Computed values

Q: What does GGA-PBE give for α-quartz SiO2?
A: The mean atomic volume is 13.4 Å^3/atom.
As measured, it has a volume of 12.55 Å³/atom (diffraction).

Task: estimate the PBE0@PBE result for ZnCdSeTe (P3m1).
Answer: calculated bandgap energy 2.29 eV

Q: What does PET-OMat-S (machine-learned potential) give for Pb2Zn3S4Se (Imm2)?
A: The mean atomic volume is 26.1 Å^3/atom.

Task: estimate the GGA-PBEsol result for LaYSc2O6 (P-3m1).
Answer: mean atomic volume 14.0 Å^3/atom